Simulation summary

La2PS (R-3m), (10-17) surface | r2SCAN | work function: 2.68 eV
tetragonal Zr3Sb (I-4), (100) face | r2SCAN | work function: 3.51 eV
Sr2Cu2Al (Immm), (231) surface | r2SCAN | work function: 2.70 eV
MAB phase AlMo2B2, (130) face | LDA | work function: 5.07 eV
Y2AlN (Cmcm), (150) surface | r2SCAN | work function: 2.99 eV
orthorhombic Ni4SmSi (Cmmm), (130) face, without spin polarization | r2SCAN | work function: 4.16 eV
Cr3O5 (Cmcm), (100) surface | r2SCAN | work function: 4.71 eV
orthorhombic scandium digermanide (ScGe2) (Cmcm), (111) face | r2SCAN | work function: 4.14 eV
orthorhombic Cr5B4 (Immm), (071) face | r2SCAN | work function: 4.97 eV
orthorhombic V5B6 (Cmmm), (101) face | r2SCAN | work function: 4.66 eV
monoclinic Co2SiP (P2_1/m), (101) face, without spin polarization | r2SCAN | work function: 5.31 eV
orthorhombic MnWZr (Imma), (103) face | r2SCAN | work function: 3.72 eV
cubic AlHfAu2 (Fm-3m), (311) face | PBEsol | work function: 4.23 eV
trigonal Fe2Cr (P-3m1), (12-31) face | r2SCAN | work function: 4.10 eV
cubic PtMo3N (Pm-3m), (111) face | r2SCAN | work function: 4.93 eV
tetragonal Al2InZr (P4/mmm), (221) face | r2SCAN | work function: 4.08 eV
W2Re (C2/m), (11-2) surface | r2SCAN | work function: 4.78 eV
cubic CoFe (Fd-3m), (111) face | r2SCAN | work function: 4.05 eV
famatinite (Cu3SbS4), (102) face | r2SCAN | work function: 5.38 eV
tetragonal GaHg2Ta (P4/mmm), (100) face | r2SCAN | work function: 3.59 eV
rhombohedral Zr6NaC2 (R-3m), (0001) face | r2SCAN | work function: 3.11 eV
tetragonal Co2ScB2 (I4/mmm), (103) face, without spin polarization | r2SCAN | work function: 4.18 eV
Ir2Si (Pnma), (011) surface | r2SCAN | work function: 4.97 eV
tetragonal AlGa2Sc (P4/mmm), (111) face | r2SCAN | work function: 4.32 eV
Ni3Pt7 (C2/m), (310) surface | r2SCAN | work function: 5.18 eV
Zr3V2MnGe3 (Pmmn), (001) surface | r2SCAN | work function: 2.96 eV
orthorhombic ZnCuMg (Imma), (110) face | r2SCAN | work function: 3.95 eV
tetragonal Ba122 (BaFe2As2) (I4/mmm), (103) face | r2SCAN | work function: 3.55 eV [experiment: BaFe2As2 (122-type iron arsenide, I4/mmm): work function = 1.8 eV ((001) face, photoemission spectroscopy)]
tetragonal MnCuS2 (I-42d), (110) face | r2SCAN | work function: 5.70 eV
hexagonal MoAuN2 (P6_3/mmc), (10-13) face | PBEsol | work function: 5.17 eV
Rh2SnAs (P21/c), (010) surface | r²SCAN+rVV10 | work function: 4.68 eV
cubic BiRaO3 (Pm-3m), (100) face | r²SCAN+rVV10 | work function: 4.76 eV